Computed values

We ran r²SCAN+rVV10 on Sr₃Zn₂Bi₄ (C2/m) and found that its mean Bader basin volume (Sr) is 21.5 Å³, its mean Bader basin volume (Zn) is 20.2 Å³ and its mean Bader basin volume (Bi) is 44.2 Å³.
When TlDyTe2 (R-3m) is calculated with r²SCAN+rVV10, the elastic constant (C11) is 65.9 GPa, the elastic constant (C12) is 17.5 GPa, the elastic constant (C13) is 25.7 GPa, the elastic constant (C33) is 59.5 GPa, the elastic constant (C44) is 30.2 GPa and the elastic constant (C14) is 13.1 GPa.
We ran r2SCAN on Mn3Bi2Se2 (C2/m) and found that its electrons per atom (filled shells, Mn 3d) is 5.5, its band centre from the Fermi level (filled shells, Mn 3d) is -3.72 eV, its electrons per atom (filled shells, Bi 6s) is 1.9, its band centre from the Fermi level (filled shells, Bi 6s) is -11.28 eV, its electrons per atom (filled shells, Bi 6p) is 3.6 and its band centre from the Fermi level (filled shells, Bi 6p) is -2.92 eV.
When Hf₃TiSb₂As₂ (P3m1) is calculated with r2SCAN, the reflectance (450 nm) is 46 %, the reflectance (550 nm) is 46 %, the reflectance (633 nm) is 46 % and the reflectance (650 nm) is 46 %.
We ran r2SCAN on MgFe₂Pd₈ (C2/m) and found that its resistivity times mean free path along worst axis is 19.5 ×10⁻¹⁶ Ω m² and its spin polarisation of current is 57 %.
When vacancy-ordered double perovskite Cs₂CrI₆ is calculated with r²SCAN+U+rVV10, the mean Bader basin volume (Cs) is 37.8 Å³, the mean Bader basin volume (Cr) is 11.5 Å³ and the mean Bader basin volume (I) is 45.8 Å³.
When Rb₂PtF₄ (P4/mmm) is calculated with r2SCAN, the nearest neighbours (Pt–F) is 1.99 Å and the nearest neighbours (Rb–F) is 2.91 Å.
We ran HSE06 on Sm6TcO12 (R-3) (remark: 4f levels left out) and found that its calculated band gap is 1.6 eV.
When Mn₂Co₂NiRhGa₂ (P4̄m2) is calculated with r2SCAN, the electrons per atom (filled shells, Mn 3d) is 5.7, the band centre from the Fermi level (filled shells, Mn 3d) is -2.38 eV, the electrons per atom (filled shells, Co 3d) is 7.9, the band centre from the Fermi level (filled shells, Co 3d) is -1.76 eV, the electrons per atom (filled shells, Ni 3d) is 8.8 and the band centre from the Fermi level (filled shells, Ni 3d) is -2.23 eV.
We ran r2SCAN on BaScPt₂Al (I4̄m2) and found that its resistivity times mean free path along worst axis is 22.5 ×10⁻¹⁶ Ω m².
When SrMg₆Ag₄ (P6̄m2) is calculated with r2SCAN, the electrons per atom (filled shells, Ag 4d) is 9.9 and the band centre from the Fermi level (filled shells, Ag 4d) is -5.31 eV.
We ran r²SCAN+rVV10 on Ba₁₀Sb₄O₃ (I4/mmm) and found that its plasma frequency is 2.09 eV, its rms Fermi velocity is 3.62 ×10⁵ m/s, its resistivity times mean free path is 43.1 ×10⁻¹⁶ Ω m², its lowest plasma frequency is 0.88 eV, its highest plasma frequency is 2.48 eV and its resistivity times mean free path along best axis is 31.0 ×10⁻¹⁶ Ω m².
When thorium oxyselenide (P4/nmm) is calculated with r2SCAN, the r2SCAN gap without the coupling is 1.23 eV. In the lab, it shows a band gap of 1.65 eV (single crystal, single-crystal optical absorption).
We ran r2SCAN on Li4Cu3CrO8 (R-3m) and found that its hole mass (in the ab plane) is 1.9 m_e.
We ran HSE06 on CsRb₂TiF₇ (P4/mbm) and found that its calculated band gap is 5.0 eV.
When Rb2KZnBr5 (I4/mcm) is calculated with r²SCAN+rVV10, the electron density of states mass is 0.39 m_e, the effective density of conduction states at 300 K is 6e+18 per cm³, the distance to the next conduction band is 1.14 eV, the hole mass is 4.0 m_e, the hole density of states mass is 3.3 m_e and the effective density of valence states at 300 K is 1.5e+20 per cm³.